- NbMo2Se4Te2 (P-6m2), +1.6% uniaxial strain along [11-20]: HSE06+D3(BJ) theoretical band gap 0.00 eV
- Sr2AuGa (Amm2): r2SCAN+SOC theoretical band gap 0.00 eV
- Bi2Sb4O8BrCl (I4/mmm), cell parameters taken from In2Sb4O8BrCl: HSE06 theoretical band gap 1.58 eV
- CS2 (P4_2/mnm): HSE06+D3 theoretical band gap 4.06 eV
- MoFeIrGe (F-43m): rev-vdW-DF2 (remark: not the ground state) theoretical band gap 0.00 eV
- 2H-BaNiO3 (P6_3/mmc), +2% biaxial strain in (0001), no Poisson relaxation: HSE06 theoretical band gap 3.21 eV
- AsSI (P-1): rVV10 theoretical band gap 1.36 eV
- ordered HgSe0.125Te0.875 (Pmm2), +2.4% isotropic strain within the (001) plane: vdW-DF2 theoretical band gap 0.00 eV
- Ni5PbGe (P4/mmm): HSE06 theoretical band gap 0.00 eV
- C4H16Cl4FeN2 (P21/c): PBEsol+SOC theoretical band gap 0.00 eV
- In5N2Sb3 (Imm2): LDA theoretical band gap 0.00 eV
- Nb3VSe10 (Pm): HSE03 theoretical band gap 0.21 eV
- Ta4Fe5Ge (P4/mmm): TPSS theoretical band gap 0.00 eV
- WPt2S3Se3 (Cm): rev-vdW-DF2 theoretical band gap 0.00 eV
- RhSn2 (Cmce), uniaxial ε_[100] = +2%, ε⊥ = 0: HSE12 theoretical band gap 0.00 eV; vs expt.: unstrained RhSn2 (C16, I4/mcm): band gap = 0 eV (a metal, no gap)
- ScAgSe2 (P3m1): DD-RSH-CAM+SOC theoretical band gap 2.24 eV
- In3Al3P2As4 (P3m1), +1.5% isotropic strain within the (0001) plane: PBEsol+D3(BJ) theoretical band gap 0.64 eV
- C14H10 (P2_1): non-SCC DFTB+LJ (tight binding) theoretical band gap 3.51 eV
- GaBN2 (P-6m2): TASK theoretical band gap 2.43 eV
- Ba2FeTaO6 (P4/mmm), -1.6% isotropic strain within the (001) plane: PBEsol+DMFT (remark: not the ground state) theoretical band gap 0.00 eV
- Zr3TaV8 (R3m): HISS theoretical band gap 0.00 eV
- CrPdP (P-62m), 120° spin structure: r2SCAN theoretical band gap 0.00 eV
- Mg2CuGaSe4 (I-4), under 4 GPa pressure: HSE06 theoretical band gap 2.52 eV
- Hf2PtS6 (P-3m1): LDA theoretical band gap 0.62 eV
- BaZn2As2 (P-3m1), +2% biaxial strain in the (0001) plane: r2SCAN theoretical band gap 0.36 eV; vs expt.: unstrained BaZn2As2 (tetragonal ThCr2Si2-type (beta), I4/mmm): band gap = 0.23 eV (ceramic, four-probe dc conductivity)
- Ti2V2CN3 (Cmmm), uniaxial strain ∥ [001]: +2.4%: r2SCAN theoretical band gap 0.00 eV
- MgMnRh2 (R-3m): HSEsol theoretical band gap 0.00 eV
- YTa7O19 (P-6c2): AM05 theoretical band gap 3.27 eV
- In4GaP3As2 (Imm2), -1% isotropic strain within the (001) plane: HSE06 theoretical band gap 1.00 eV
- FeRu3Al12 (Amm2), -0.75% isotropic strain within the (001) plane: HSE06 theoretical band gap 0.39 eV
- In4NP2Sb (P3m1), 20% unlike-species pairs, P3m1 ordering: LDA theoretical band gap 0.00 eV
- Sc2Ti2BiSb (Cmcm): r2SCAN+SOC theoretical band gap 0.00 eV